Formula	Symmetry	Method	Volume [Å³ per atom]	observed
KIn(TeO3)2	Pnma	vdW-DF2	18	volume = 16.01 Å³/atom (298 K, diffraction)
rock-salt zirconium carbide	No. 225	PBEsol	13	volume = 12.98 Å³/atom (298 K, diffraction)
Cr3C2 (chrome carbide)	No. 62	r2SCAN	9	volume = 8.98 Å³/atom (diffraction)
D024 TiPd3	P63/mmc	PET-MAD (a learned potential that was trained on r²SCAN), at its own relaxed structure and not DFT's	15	TiPd3 (Pm-3m): volume = 13.94 Å³/atom (diffraction)
Ba3Bi2TeO9	P-3c1	BLYP	18	volume = 16.41 Å³/atom (diffraction)
1T-iron(II) iodide	-	rev-vdW-DF2	30	-
sellaite (magnesium fluoride)	-	r2SCAN	11	volume = 10.73 Å³/atom (diffraction)
berthierite (FeSb2S4)	Pnma	r²SCAN0	23	volume = 21.77 Å³/atom (diffraction)
AuCu3-type TmIn3	-	MACE-MPA-0 (a learned potential that was trained on PBE), at its own relaxed structure and not DFT's	25	volume = 23.53 Å³/atom (diffraction)
cubic gallium nitride	-	r2SCAN	11	GaN (P63mc): volume = 11.52 Å³/atom (diffraction)
B2 ScRu	-	PBE	17	volume = 16.43 Å³/atom (diffraction)
CsCl-type ScRh	-	B3LYP	17	volume = 16.45 Å³/atom (diffraction)
BiPS4 (bismuth thiophosphate)	No. 73	AM05	24	volume = 24.13 Å³/atom (diffraction)
hexagonal yttrium manganite	No. 185	r²SCANh	12	volume = 12.41 Å³/atom (293 K, diffraction)
Eu2O2(SO4) (europium oxysulfate)	No. 15	optB88-vdW	13	volume = 12.36 Å³/atom (diffraction)
CaTa4O11	No. 182	PBE0	13	volume = 12.81 Å³/atom (diffraction)
theta-CuAl2	I4/mcm	revPBE+D3	14	volume = 14.96 Å³/atom (diffraction)
Sm2Ti2O5S2	No. 139	PBE+D3	15	volume = 15.22 Å³/atom (diffraction)
Ca2MgSi2O7	P-421m	HSEsol	12	volume = 12.93 Å³/atom (diffraction)
Mo2S3 (molybdenum sesquisulfide)	No. 11	r²SCAN-L	17	volume = 16.48 Å³/atom (diffraction)
CeIr2	No. 227	LDA	17	-
claudetite (As2O3)	P21/c	vdW-DF3-opt2	16	volume = 16.34 Å³/atom (298 K, diffraction)
alpha-Sn	Fd-3m	rev-vdW-DF2	36	volume = 34.19 Å³/atom (diffraction)
wolframite-type iron tungstate	-	PET-OMATPES (a learned potential that was trained on r²SCAN), at its own relaxed structure and not DFT's	11	volume = 11.13 Å³/atom (diffraction)